First-principles data

formula; symmetry; case; lab value; theory; result
ordered Rb0.5K0.5AlCl4; Cmmm; -; -; HSE06+D3(BJ); theoretical lowest direct bandgap 5.098 eV
Sr2ZnN2; I4/mmm; +1% biaxial strain in the (001) plane; -; HSE06@PBE; theoretical lowest direct bandgap 1.782 eV
ordered Mg0.25Zn0.75S; Pmm2; +3% biaxial (001) strain at constant perpendicular cell length; -; LDA; electron band mass 0.17 m_0
epsilon-SnAg3; Pmmn; uniaxial [001] strain of +0.8%; "SnAg3 (Pmmn): a = 4.78, b = 5.968, c = 5.184 Å (diffraction, on the paper's own axes); unstrained SnAg3 (Pmmn): density 9.83 g/cm³ (aged filings)"; PBE; "cell length a 4.883 Å; unit cell dimension b 6.058 Å; c-axis lattice parameter 5.261 Å; calculated density 9.440 g cm⁻³; ⟨d_NN⟩ 2.986 Å; shortest center-to-vertex distance in the Sn coordination polyhedron 3.006 Å"